{"compound": "Zr3IrGa5", "space_group": "P-62m", "system": "(10-10) surface, 11.5 Å film", "method": "HSE06", "theoretical band gap [eV]": 0.00}
{"compound": "SrRuSb2", "space_group": "P4/nmm", "system": "(100) surface, 4.4 Å slab", "method": "HSE06", "theoretical band gap [eV]": 0.68}
{"compound": "VPd3", "space_group": "P63/mmc", "system": "(0001) surface, 8.8 Å slab", "method": "HSE06", "theoretical band gap [eV]": 0.00}
{"compound": "Ag7Cu3", "space_group": "Amm2", "system": "(010) surface, 7.9 Å slab", "method": "r2SCAN", "theoretical band gap [eV]": 0.00}
{"compound": "LiH2N", "space_group": "C2/c", "system": "sheet, 1 layer", "method": "evGW0@r2SCAN", "remark": "doubtful", "theoretical band gap [eV]": 6.67}
{"compound": "KMnVF6", "space_group": "P312", "method": "r2SCAN+rVV10", "theoretical band gap [eV]": 0.00}
{"compound": "NiSi", "space_group": "Pmmn", "system": "(100) surface, 7.4 Å slab", "method": "r2SCAN", "theoretical band gap [eV]": 0.00, "observed": "bulk NiSi (Pnma): band gap = 0 eV (a metal, no gap)"}
{"compound": "Zr4Au4Al3Ga", "space_group": "P-43m", "method": "r2SCAN+D3(BJ)-ATM", "theoretical band gap [eV]": 0.77}